DFT results

compound & symmetry & case & theory & remark & result & experiment \\
\hline
cubic SnNi$_4$SiO$_8$ & F$\bar{4}$3m, cubic & parallel spin configuration & r2SCANh & - & calculated band gap 2.84 eV & - \\
monoclinic SnCaSb$_2$O$_8$ & C2/m, monoclinic & - & DFT-PBEsol & doubtful: it relaxed to a cell whose proportions differ from the given one's by over 8% & orientationally averaged effective hole mass (harmonic average) 1.610 m_e; modulus of rigidity (Hill average) 77.10 GPa; VRH-averaged elastic modulus E 199.9 GPa; ν (Hill average) 0.296; v$_L$ (polycrystal) 6.751 km/s & - \\
orthorhombic BAlN$_2$ & Pca2$_1$, orthorhombic & - & DFT-r2SCAN & - & longest B bond length in the first coordination shell 1.616 Å & - \\
Bi4Se3 & R-3m & - & r2SCAN+D3(BJ) & - & length of lattice vector a 4.261 Å; c-axis lattice parameter 82.31 Å; density 8.258 g/cm3; mean nearest-neighbour (NN) spacing 2.941 Å & - \\
monoclinic FrRbK$_{2}$Cl$_{4}$ & P2/m, no. 10 & lattice fixed to that of CsRbK$_{2}$Cl$_{4}$ & DFT-r2SCAN & - & optical transition energy (median) 11.13 eV & - \\
cubic SnNiLuLi & F$\bar{4}$3m, cubic & - & DFT-PBEsol & - & E$_f$ -0.61 eV atom⁻¹ & - \\
hexagonal GdH$_3$ & P6$_3$/mmc, hexagonal & +2% biaxial strain parallel to (0001) & mBEEF & - & net magnetization 1.75 Bohr magnetons per atom & - \\
orthorhombic Ni$_4$Zr$_3$Ge$_2$Si$_2$ & Immm, orthorhombic & +1% biaxial strain parallel to (010) & HISS & - & electronic DOS in a window of about ±0.4 eV centered on the Fermi energy 0.254 states/eV per atom; strain energy 3.292 meV atom⁻¹; ⟨σ$_∥$⟩ (tension positive) 3.519 GPa & - \\
orthorhombic Zr$_2$S$_3$Se & Fmm2, orthorhombic & at 4 gigapascals & HSE06+D3(BJ) & - & V/N 17.3 Å³ per atom & - \\
palmierite-type V$_2$Sr$_3$O$_8$ & - & -1% biaxial strain parallel to (10$\bar{1}$0) & DFT-PBEsol & - & calculated band gap 3.60 eV & unstrained V2Sr3O8 (R-3m): optical gap = 3.75 eV (powder, diffuse reflectance edge) \\
PtCo8 & I4/mmm & - & EAM (force field) & - & elastic stiffness constant C$_{44}$ 92.68 GPa; ν (Hill average) 0.358; v$_L$ (polycrystal) 4.874 km/s; isotropic aggregate V$_S$ 2.295 km/s; Debye temperature from elastic constants 341.3 K & - \\
orthorhombic TiLiNO & Pmmn, orthorhombic & - & DFT (LDA) & - & orientationally averaged effective hole mass (harmonic average) 0.377 m_e & - \\
trigonal CuPdV$_2$S$_4$ & P312, trigonal & - & DFT-PBEsol & - & V/N 15.2 Å³ per atom & - \\
YAP (AlYO$_3$) & - & -0.5% biaxial strain parallel to (001) & DFT-HSE06 & - & V/N 10.1 Å³ per atom & unstrained AlYO3 (P63/mmc): volume = 12.34 Å³/atom (diffraction) \\
hexagonal AuAgCa$_2$As$_2$ & P$\bar{6}$m2, hexagonal & - & DFT-PBEsol & - & electronic DOS in a window of about ±0.2 eV centered on the Fermi energy 0.050 states/eV per atom & - \\
monoclinic Cd$_4$GeSiO$_8$ & P2/m, monoclinic & +1.6% biaxial strain parallel to (010) & DFT-HSE06 & - & calculated band gap 2.18 eV & - \\